DFT results

DFT (PBE) gives delafossite CuInO₂ [R-3m] (+0.75% biaxial strain in the (0001) plane) a volume of 14.4 Å³/atom. In experiments on unstrained CuInO2 (R-3m), the volume is 13.60 Å³/atom (diffraction).

RPBE gives O6 Pb2 Sc1 Ta1 [Amm2] a volume of 14.6 Å³/atom.

PBE+SOC predicts that marcasite-type RuAs2 [Pnnm] (-1.5% uniaxial strain along [010]) has a volume of 17.0 Å³/atom. Experiment gives unstrained RuAs2 (Pnnm) a volume of 16.61 Å³/atom (diffraction).

PET-OMat-S (machine-learned potential) gives As2 Mg4 S1 [P-6m2] (P-6m2 order with 50% unlike pairs) a volume of 27.4 Å³/atom.

r2SCAN+rVV10 gives bcc Mo a volume of 15.5 Å³/atom. Measurements on it find a volume of 15.57 Å³/atom (diffraction).

PBE+D3(BJ) predicts that Hf3ZrS7Se [Cm] (-2.4% uniaxial strain along [010]) has a volume of 21.6 Å³/atom.

DFT (PBEsol) gives Ge1 Ir1 Ru1 Si1 [Pmn2₁] a volume of 14.0 Å³/atom.

MACE-MPA-0 (machine-learned potential) predicts that CsRbZrF6 [P-3m1] (+0.75% uniaxial strain along [1-100]) has a volume of 20.6 Å³/atom.